First-principles data

In experiments on unstrained SnCdLi2S4 (Pmn21), the volume is 22.48 Å³/atom (296 K, diffraction). At the MACE-MPA-0+D3(BJ) (machine-learned potential) level, SnCdLi2S4 (No. 121) (biaxially strained by -3% in the (001) plane) shows a volume of 21.6 Å³ per atom. At the SevenNet-0 (machine-learned potential) level, PbFeRuZr (No. 216) (remark: without LO-TO splitting) shows a top zone-centre optical mode of 155 cm-1. At the RPA@r²SCAN level, RbCsH4P2 (No. 6) shows a formation enthalpy of -0.34 eV/atom. At the r²SCAN level, AgTa3 (No. 223) shows a near-Fermi-level density of states (DOS, window half-width ≈ 0.2 eV) of 1.447 states/eV per atom, a G_VRH of 56.86 GPa, a Young's modulus (Voigt–Reuss–Hill average) of 155.5 GPa, a C11 of 357.4 GPa, a C12 of 114.5 GPa and a C44 of 32.32 GPa.